Calculated properties

DD-r2SCANH with spin-orbit coupling predicts that wurtzite-stannite Cu2ZnSiSe4 has a theoretical band gap of 1.7 eV. In experiments on it, the band gap is 2.15 eV (wurtz-stannite, indirect, E perpendicular to c, extrapolated to 0 K).
r2SCAN+rVV10 predicts that NaLiBeI4 in I-4 has a theoretical band gap of 4.5 eV.
r2SCAN+rVV10 predicts that Cs4AuCl3 in P4/mmm has a theoretical band gap of 3.2 eV.
DFT-HSE06 gives Cu2O in Pn-3m a theoretical band gap of 2.0 eV. Measurements on it find a band gap of 2.0 eV (cuprite).
optB86b-vdW predicts that NaMgN in P4/nmm has a theoretical band gap of 0.9 eV.
r2SCANh predicts that NaAg(IO3)2 in R3 has a theoretical band gap of 4.2 eV.
DFT-HSE06 predicts that KTl2ScCl6 in Fm-3m has a theoretical band gap of 5.1 eV.
DFT-HSE06 predicts that LiAgNb2O6 in R3 has a theoretical band gap of 3.6 eV.
r2SCAN+rVV10 gives AgI in P6_3/mmc a theoretical band gap of 1.5 eV. Measurements on AgI (P63mc) find a band gap of 2.8 eV.
r2SCAN+rVV10 predicts that Sb2O3 in Cmc2_1 has a theoretical band gap of 3.2 eV. Experimentally, Sb2O3 (phase not stated) has a band gap of 4.2 eV.
DFT (LDA) gives Zr2PCl2 in R-3m a theoretical band gap of 0.0 eV.
DFT-r2SCAN gives ZnSi2O5 in Cccm a theoretical band gap of 4.8 eV.